Simulation summary

At the DFT (PBE) level, GeSb [Fm-3m] (using the SnSb cell parameters) shows a compression modulus of 21 GPa. According to MEAM (force field), omega-phase Ti has a compression modulus of 109 GPa. Experiment gives it a bulk modulus of 107 GPa (equation of state from high pressure-temperature diffraction). At the MACE-MPA-0 (machine-learned potential) level, ordered Rb0.5Li0.5Ta0.5Nb0.5O3 [R3] (using the KLiTaNbO6 cell parameters) (remark: doubtful) shows a compression modulus of 133 GPa. At the GFN1-xTB (tight binding) level, SnGe4Si7 [Cm] shows a compression modulus of 78 GPa.